We ran rSCAN on MgY2O4 [I4/mmm] and found that its m_e* is 0.52 m_0. We ran r2SCAN on BaSrTiPbO6 [Pmm2] (+2.4% biaxial strain parallel to (001)) (remark: doubtful) and found that its direction-averaged hole mass m_h (harmonic mean) is 1.243 m_0. When PbSi11 [P3m1] is calculated with GFN1-xTB (tight binding), the density of electronic states g(E) within roughly 0.4 eV on either side of the Fermi level is 0.194 states/eV per atom. We ran PBE on InCuO [Cmme] and found that its density of electronic states g(E) within roughly 0.4 eV on either side of the Fermi level is 0.168 states/eV per atom. When Ba3TaTi2O9 [P4/mmm] (under uniaxial strain of +1.5% in the [110] direction) is calculated with PBE (remark: doubtful), the density of electronic states g(E) within roughly 0.4 eV on either side of the Fermi level is 0.199 states/eV per atom. We ran PBE on Cd2HgS2Se [Imm2] and found that its min. optical phonon freq. at Γ (imag. as negative) is 30.89 cm^-1. When GeSiO4 [C2] (C2 order with 75% unlike pairs) is calculated with SevenNet-l3i5 (machine-learned potential), the cell volume per atom is 16.3 Å^3/atom. When In [I41/amd] is calculated with PET-OMAD-S (machine-learned potential) (remark: without LO-TO splitting), the ω_max(Γ) is 123 cm^-1. When PbSi3C2Ge2 [P3m1] is calculated with PBEsol, the E_f is 0.54 eV/atom. We ran GFN1-xTB (tight binding) on GaAl2P3 [Imm2] and found that its cell volume per atom is 21.8 Å^3/atom. In experiments on unstrained Si (diamond cubic, Fd-3m), the highest zone-centre phonon is 520 cm⁻¹ (single crystal, micro-Raman). When Si [Ia-3] (+3% biaxial strain in the (001) plane, other dimensions held) is calculated with SCC-DFTB (tight binding) (remark: without LO-TO splitting), the ω_max(Γ) is 443 cm^-1. When ReCl6 [R-3] is calculated with LDA, the net magnetization is 0.05 Bohr magnetons per atom.